First-principles data

## Nb2Pt3Co3 [P-4m2]
MACE-MPA-0 (machine-learned potential) results
formation energy: -0.4 eV per atom

## InAgCoCe₂ [Pmc2₁, no. 26], +1% (100) biaxial strain
GGA-PBE results
density of states within about 0.2 eV of the Fermi energy: 1.879 states/eV per atom
largest atomic spin magnetic moment: 0.168 μB
total energy per atom referenced to zero strain: 0.979 meV per atom
direction-averaged in-plane stress σip (positive for tension): 0.778 GPa

## ordered Sn₀.₂Si₀.₃Ge₀.₅ [I4̄m2, no. 119]
GFN1-xTB (tight binding) results
K0: 71 GPa

## Cd3ZnSe4 [P3m1]
SCAN results
direction-averaged hole mass mh (harmonic mean): 0.270 m_e

## CuAu-type BiLi, ε = +2.4% along [100], all other strain components zero
GGA-PBEsol results
lowest zone-center optical phonon frequency (negative if imaginary): 183.6 cm⁻¹

## WMoSe2Te2 [P-6m2], +0.5% biaxial strain in the (0001) plane
rev-vdW-DF2 results
calculated Eg^dir: 0.739 eV

## LiAg7 [Fm-3m]
RPBE results
volume: 18 Å^3/atom

## In2GaAlS5O [Cm], -3.6% uniaxial strain along [010], other dimensions held
r²SCAN results
nearest-neighbor distance averaged over all atoms: 2.250 Å
distance from sulfur to the closest atom in its first coordination shell: 2.230 Å
distance from S to its farthest first-shell neighbor: 2.800 Å

## CoCu₃N [R3m, no. 160]
GGA-PBEsol results
remark: doubtful: it includes the strain energy of another functional's geometry
formation energy: 0.4 eV per atom

## HfZn₄SiO₈ [I4̄, no. 82]
PBE0@PBE results
calculated Eg^dir: 5.146 eV

## ZrAg [R-3m]
LDA results
density of states within about 0.2 eV of the Fermi energy: 0.999 states/eV per atom
average electron speed at the Fermi level: 3.875 10⁵ m/s
total-energy difference E − E_P4/nmm: 207.7 meV per atom

## HfSSe, two-dimensional crystal
HSE06@PBE results
EA: 4.6 eV

## ordered WS₁.₅Se₀.₅, two-dimensional crystal, ε = +3% along the shortest lattice translation, zero transverse strain
r²SCAN results
remark: doubtful
EA: 3.7 eV

## antifluorite Na₂S, -0.5% (001) biaxial strain
PBE0@PBE results
calculated band-gap energy: 4.1 eV

## Sn₃Cu₁₂Sb [Pmm2, no. 25], (001) biaxial strain, ε∥ = +1.5%, ε⊥ = 0
GGA-PBE results
density of states within about 0.4 eV of the Fermi energy: 0.262 states/eV per atom
direction-averaged in-plane stress σip (positive for tension): 3.418 GPa

## InPGe [P6₃/mmc, no. 194]
GGA-PBE results
remark: doubtful: it relaxed to a cell whose proportions differ from the given one's by over 8%
formation energy: 0.3 eV per atom

## ordered TiSi₀.₅Ge₀.₅ [Pmma, no. 51]
r²SCAN results
density of states within about 0.2 eV of the Fermi energy: 0.376 states/eV per atom

## VWS₂Se₂ [P3m1, no. 156], -2% (0001) biaxial strain
SCAN results
net spin moment: 0.2 μB/atom

## Al₂GaAs₃ [Cc, no. 9]
GGA-PBEsol results
lowest zone-center optical phonon frequency (negative if imaginary): 62.38 cm⁻¹

## Ga₂PbTe₄, two-dimensional crystal
r²SCAN results
workfunction: 5.1 eV

## Be₂CaCS [P3m1, no. 156], +3.6% (0001) biaxial strain
PBEsol+D3(BJ) results
remark: doubtful; without LO-TO splitting
highest phonon wavenumber at q = 0 (without LO–TO splitting): 867 cm⁻¹

## GaAl3N4 [P-43m]
GGA-PBEsol results
calculated band-gap energy: 3.3 eV
measured: Al0.75Ga0.25N (alloy, wurtzite, P63mc): band gap 5.25 eV (film, 300 K, deep-UV photoluminescence)

## Al₅YN₆ [P3m1, no. 156], +3% (112̄0) biaxial strain
GGA-PBE results
direction-averaged hole mass mh (harmonic mean): 1.045 m_e
total energy per atom referenced to zero strain: 22.30 meV per atom
direction-averaged in-plane stress σip (positive for tension): 10.00 GPa

## Te₂V₂O₉ [Fdd2, no. 43]
GGA-PBEsol results
volume: 13 Å^3/atom
measured: volume 13.21 Å³/atom (diffraction)

## ordered W₀.₅Mo₀.₅Se₂, two-dimensional crystal
GLLB-SC results
direction-averaged hole mass mh (harmonic mean): 0.519 m_e

## W2CoPtP2 [Pmn21]
revPBE results
density of states within about 0.4 eV of the Fermi energy: 0.606 states/eV per atom

## Zn₆S₅Te [P3m1, no. 156]
GGA-PBEsol results
a-axis length: 3.871 Å
unit cell dimension c: 19.02 Å
D_calc: 4.575 g/cm³
nearest-neighbor distance averaged over all atoms: 2.339 Å

## InBN₂ [P4̄m2, no. 115]
r2SCAN+D3(BJ) results
remark: without LO-TO splitting
highest phonon wavenumber at q = 0 (without LO–TO splitting): 900 cm⁻¹

## CsCl-type CsBr
GGA-PBEsol results
volume: 38 Å^3/atom

## Zr₂TiHfO₈ [I4̄2m, no. 121], +1.5% uniaxial deformation along [001]
r²SCAN results
volume: 11 Å^3/atom

## AgCo [P6̄m2, no. 187]
MACE-MPA-0 (machine-learned potential) results
K0: 135 GPa

## Fe₄Zr₃Sb₂ [P6̄2m, no. 189]
LDA results
density of states within about 0.2 eV of the Fermi energy: 0.804 states/eV per atom